First-principles data

## O6SnSr2Ti in P4/mmm, No. 123
rSCAN results
remark: doubtful: it includes the strain energy of another functional's geometry
E_f: -2.95 eV/atom

## (0001) ScSn3 surface in P63/mmc, No. 194, film thickness 5.6 Å
DFT-PBEsol results
remark: doubtful
vacuum work function: 4.06 eV

## (100) HfO2 surface in P42/nmc, No. 137, film thickness 8.8 Å
HSE06@PBE results
computed E_g (direct): 4.914 eV
lab value: bulk HfO2 (monoclinic, P21/c): smallest direct gap = 5.61 eV (powder, 300 K, diffuse reflectance)

## Hf2S2Se4Zr, Sc dopant on a Hf site (next to 1 S and 5 Se) in a sheet, substituted fraction x = 1/6
PW91 results
vacuum work function: 6.16 eV

## (11-20) BiLi2NbO6 surface in R-3, No. 148, film thickness 10.4 Å
SevenNet-l3i5 (machine-learned potential) results
surface energy per unit area: 0.80 J m-2

## Ga2SSe in Cm, No. 8
PBE+D3(BJ) results
hole effective mass (harmonic mean over directions): 0.310 m0

## (11-20) MgO2Zn surface in P3m1, No. 156, film thickness 6.5 Å
DFT-PBEsol results
computed E_g (direct): 2.249 eV
lab value: MgO2Zn (alloy, P63mc): band gap = 4.5 eV (film)

## PbS, free-standing 2D crystal
HSE06@PBE results
remark: doubtful: the step to a band edge, which was taken from another method's bands, may not hold here
EA: 2.50 eV